{"formula": "Au2InGaSeTe3", "sg": "P1", "case": "at 6 GPa", "xc": "rev-vdW-DF2", "theoretical minimum direct band gap [eV]": 0.369}
{"formula": "Al4N3As", "sg": "Cm", "xc": "HISS", "volume per atom [Å^3/atom]": 12.8}
{"formula": "ScRu2P2", "sg": "No. 139", "xc": "TM", "ΔEf [eV per atom]": -0.99}
{"formula": "NaScBi2O6", "sg": "R3", "case": "-1.5% biaxial strain in the (0001) plane", "xc": "DFT-r2SCAN", "volume per atom [Å^3/atom]": 13.8}
{"formula": "Na2HgSe2", "sg": "No. 139", "case": "(001)-plane biaxial strain: +1.6%", "xc": "DFT-PBEsol", "strain-induced change in total energy [meV per atom]": 2.236, "mean biaxial stress (tension positive) [GPa]": 0.739}
{"formula": "TaNb2N3", "sg": "No. 186", "xc": "DFT-r2SCAN", "density of states N(E) averaged over approximately EF ± 0.4 eV [states/eV per atom]": 0.291}
{"formula": "CaYCuS3", "sg": "No. 12", "xc": "DFT-r2SCAN", "electron band mass [m0]": 0.41}
{"formula": "AuIn2", "sg": "No. 225", "expt.": "volume = 22.91 Å³/atom (diffraction)", "xc": "DFT-PBEsol", "volume per atom [Å^3/atom]": 23.4}
{"formula": "Na3Sr3AsSb2", "sg": "No. 189", "xc": "RS-DDH", "theoretical minimum direct band gap [eV]": 1.677}
{"formula": "Hf2NbCN2", "sg": "No. 139", "xc": "r²SCAN-L", "volume per atom [Å^3/atom]": 11.6}
{"formula": "NbPt", "sg": "No. 129", "case": "cell parameters taken from WPt", "xc": "MS-PBEl", "density of states N(E) averaged over approximately EF ± 0.2 eV [states/eV per atom]": 0.582, "Fermi velocity averaged over the Fermi surface [10⁵ m/s]": 5.297}
{"formula": "ZnHg3S4", "sg": "No. 121", "xc": "revTPSS", "remark": "doubtful: it includes the strain energy of another functional's geometry", "ΔEf [eV per atom]": -0.23}
{"formula": "PbSi2CGe2", "sg": "No. 156", "case": "(11-20)-plane biaxial strain: +2%", "xc": "PET-OMat-S (machine-learned potential)", "lowest ω_opt(Γ) (< 0 if imaginary) [cm-1]": 56.87}
{"formula": "Hg3In3As2PSe3", "sg": "No. 8", "case": "(010)-plane biaxial strain: +4.5%", "xc": "PET-MAD-S 1.6 (machine-learned potential)", "lowest ω_opt(Γ) (< 0 if imaginary) [cm-1]": 28.96}
{"formula": "EuGe2-type BaSi2", "case": "(0001)-plane biaxial strain: -0.75%", "expt.": "unstrained BaSi2 (Pnma): band gap = 1.24 eV (diffuse reflectance)", "xc": "HSEsol", "theoretical band gap [eV]": 0.00}
{"formula": "LiRuCl6", "sg": "R-3", "xc": "SevenNet-l3i5 (machine-learned potential)", "remark": "not the ground state", "lowest ω_opt(Γ) (< 0 if imaginary) [cm-1]": 49.66}
{"formula": "Ti2S", "sg": "No. 194", "xc": "DFT-r2SCAN", "c33 [GPa]": 292.3, "c44 [GPa]": 98.15, "Hill-averaged Poisson ratio": 0.273, "speed of sound (longitudinal, polycrystalline) [km/s]": 7.208, "transverse sound velocity vt of the polycrystalline aggregate [km/s]": 4.030, "Debye temperature from elastic constants [K]": 529.2}
{"formula": "MgCdSn2Sb4", "sg": "No. 82", "xc": "DFT-HSE06", "theoretical band gap [eV]": 0.59}
{"formula": "Sc3HfZr2Ni6", "sg": "C2/m", "xc": "SCAN+rVV10", "remark": "doubtful: the cells may differ in a second way, such as a distortion that only some of them made, so their differences needn't come from the stated change", "density of states N(E) averaged over approximately EF ± 0.4 eV [states/eV per atom]": 0.757}
{"formula": "Ti4RuAlC2", "sg": "No. 187", "xc": "DFT-HSE06", "ΔEf [eV per atom]": -0.77}
{"formula": "Pb2BO3Br", "sg": "No. 150", "expt.": "a = 4.96, c = 6.733 Å", "xc": "DFT-r2SCAN", "lattice parameter a [Å]": 4.996, "lattice constant c [Å]": 6.767, "theoretical density [g/cc]": 6.279, "mean nearest-neighbor separation [Å]": 1.934}
{"formula": "CsRbGeCl4", "sg": "No. 107", "xc": "DFT-r2SCAN", "ΔEf [eV per atom]": -1.70}
{"formula": "Nb4CN3", "sg": "Cmm2", "xc": "revTPSS", "remark": "doubtful: it includes the strain energy of another functional's geometry", "ΔEf [eV per atom]": -1.03}
{"formula": "Mg3CdSTe3", "sg": "R3m", "xc": "PET-OMat-S (machine-learned potential)", "ΔEf [eV per atom]": -0.86}